{"formula": "alpha-quartz GeO2", "xc": "SCAN", "energy difference ΔE with respect to the P3221 phase [meV per atom]": 0.00}
{"formula": "MgZn3O4", "sg": "Amm2", "case": "-2.4% uniaxial strain along [010], other dimensions held", "xc": "r2SCAN meta-GGA", "⟨dNN⟩ [Å]": 1.952, "shortest center-to-vertex distance in the O coordination polyhedron [Å]": 1.944, "distance from O to its farthest first-shell neighbor [Å]": 1.969}
{"formula": "PbGe", "sg": "F-43m", "case": "-1.6% uniaxial strain along [111]", "xc": "PET-OMAD-S (machine-learned potential)", "strain energy per atom [meV per atom]": 1.237, "uniaxial normal stress (compression negative) [GPa]": -0.758}
{"formula": "FeV3Si4", "sg": "R3", "xc": "DFT (PBE)", "density of states N(E) averaged over approximately EF ± 0.2 eV [states/eV per atom]": 0.715}
{"formula": "Ir4InLiO8", "sg": "F-43m", "xc": "PET-MAD-S 1.6 (machine-learned potential)", "V/N [A^3/atom]": 12}
{"formula": "CoRh3O6", "sg": "Amm2", "xc": "PBE+U", "cell length a [Å]": 3.094, "b-axis length [Å]": 10.08, "lattice parameter c [Å]": 7.151}
{"formula": "MgSe2O5", "sg": "C2/c", "case": "-1.2% uniaxial strain along [001]", "xc": "DFT (PBEsol)", "V/N [A^3/atom]": 13}
{"formula": "AlNb2C MAX phase", "xc": "r2SCAN meta-GGA", "D_calc [g/cm³]": 6.427, "⟨dNN⟩ [Å]": 2.354, "cell length a [Å]": 3.102, "lattice parameter c [Å]": 13.94, "Nb-site bond length averaged over the 3 nearest neighbours [Å]": 2.184, "experiment": "density 6.44 g/cm³ (ceramic), a = 3.107, c = 13.888 Å (polycrystal, aluminium-poor samples)"}
{"formula": "BiAuPI", "sg": "R3m", "xc": "DFT (PBEsol)", "remark": "doubtful", "lattice parameter c [Å]": 21.78}
{"formula": "In", "sg": "I4/mmm", "xc": "DFT-LDA", "single-crystal elastic constant C44 [GPa]": 12.67, "experiment": "C44 6.6 GPa (tetragonal)"}
{"formula": "NiRu3", "sg": "Immm", "xc": "vdW-DF-cx", "V/N [A^3/atom]": 13}
{"formula": "Nb2ScAsS4", "sg": "P-3m1", "xc": "PET-OMat-S (machine-learned potential)", "lowest zone-center optical phonon frequency (negative if imaginary) [cm^-1]": -71.90}
{"formula": "MgZn5S4Te2", "sg": "P3m1", "xc": "GLLB-SC", "calculated E_gap [eV]": 0.9}
{"formula": "ordered Zn0.5Cd0.5Te", "sg": "R3m", "xc": "DFT (PBEsol)", "D_calc [g/cm³]": 5.784, "⟨dNN⟩ [Å]": 2.679, "cell length a [Å]": 4.436, "lattice parameter c [Å]": 21.89, "shortest Cd–X distance (X any atom) [Å]": 2.776}
{"formula": "cubic SnSrO3", "sg": "Pm-3m", "case": "+1% uniaxial strain along [001]", "xc": "GW (G0W0 from PBE)", "calculated E_gap [eV]": 2.3, "experiment": "unstrained SnSrO3 (Pnma): band gap 3.9 eV (powder, 295 K, UV-Vis-NIR reflectance)"}
{"formula": "Si2CGe", "sg": "P-4m2", "xc": "r2SCAN meta-GGA", "density of states N(E) averaged over approximately EF ± 0.2 eV [states/eV per atom]": 0.119}
{"formula": "AlCuPt2", "sg": "P4/mmm", "case": "+1% biaxial strain in the (100) plane", "xc": "r2SCAN meta-GGA", "calculated E_gap [eV]": 0.0}
{"formula": "ordered W0.5Mo0.5SSe", "sg": "P3m1", "xc": "DFT (PBEsol)", "calculated lowest direct bandgap [eV]": 1.459, "experiment": "W0.5Mo0.5SSe (alloy, P63/mmc): optical gap 1.74 eV (nanostructure, UV-Vis absorbance)"}
{"formula": "ZB GaAs", "case": "+4.5% shear strain between [110] and [001]", "xc": "r2SCAN meta-GGA", "lowest zone-center optical phonon frequency (negative if imaginary) [cm^-1]": 260.6}
{"formula": "thortveitite-type Mg2As2O7", "sg": "C2/m", "xc": "r2SCAN meta-GGA", "enthalpy of formation [eV per atom]": -2.1}
{"formula": "ordered KTa0.5Nb0.5O3", "sg": "Pm", "case": "-2.25% biaxial strain in the (001) plane", "xc": "DFT (PBEsol)", "remark": "without LO-TO splitting", "highest optical phonon frequency at Γ [cm^-1]": 839}
{"formula": "TiAlSnLaO6", "sg": "F-43m", "case": "+2% uniaxial strain along [111]", "xc": "SCAN", "effective mass of electrons [m₀]": 1.58}
{"formula": "ScMn4Al8", "sg": "I4/mmm", "case": "+1.5% uniaxial strain along [100]", "xc": "WC", "density of states N(E) averaged over approximately EF ± 0.4 eV [states/eV per atom]": 0.665}
{"formula": "ordered Nb0.5Ta0.5Al3", "sg": "C2/m", "xc": "DFT-LDA", "enthalpy of formation [eV per atom]": -0.4}
{"formula": "ordered In0.25Al0.75N", "sg": "Cm", "case": "-0.5% uniaxial strain along [001]", "xc": "DFT (PBEsol)", "remark": "doubtful", "orientationally averaged effective hole mass (harmonic average) [m₀]": 0.834}
{"formula": "Ga8Cd3", "sg": "Immm", "xc": "r2SCAN+rVV10", "calculated E_gap [eV]": 0.0}
{"formula": "tetragonal perovskite TiPbO3", "xc": "DFT (PBEsol)", "remark": "without LO-TO splitting", "highest optical phonon frequency at Γ [cm^-1]": 653, "experiment": "highest zone-centre phonon 626.8 cm⁻¹ (tetragonal perovskite, ceramic, 300 K, unpolarised Raman)"}
{"formula": "cubic PbCsBr3", "sg": "Pm-3m", "case": "-2.4% uniaxial strain along [111]", "xc": "DFT-LDA", "strain energy per atom [meV per atom]": 0.753, "uniaxial normal stress (compression negative) [GPa]": -0.252}
{"formula": "SnGe2N4", "sg": "Imma", "case": "+2% biaxial strain in the (001) plane, other dimensions held", "xc": "r2SCAN+rVV10", "orientationally averaged effective hole mass (harmonic average) [m₀]": 0.712, "strain energy per atom [meV per atom]": 13.20, "average in-plane stress (tensile positive) [GPa]": 9.196}
{"formula": "ordered Hf0.25Zr0.25Ti0.5O2", "sg": "P-4m2", "case": "-1.6% biaxial strain in the (110) plane", "xc": "HSEsol", "calculated E_gap [eV]": 3.6}
{"formula": "MgCd5Se5Te", "sg": "Cm", "xc": "PET-MAD-S 1.6 (machine-learned potential)", "lowest zone-center optical phonon frequency (negative if imaginary) [cm^-1]": 33.00}
{"formula": "Fe2Mn", "sg": "C2/m", "xc": "PET-OMat-S (machine-learned potential)", "remark": "doubtful", "V/N [A^3/atom]": 11}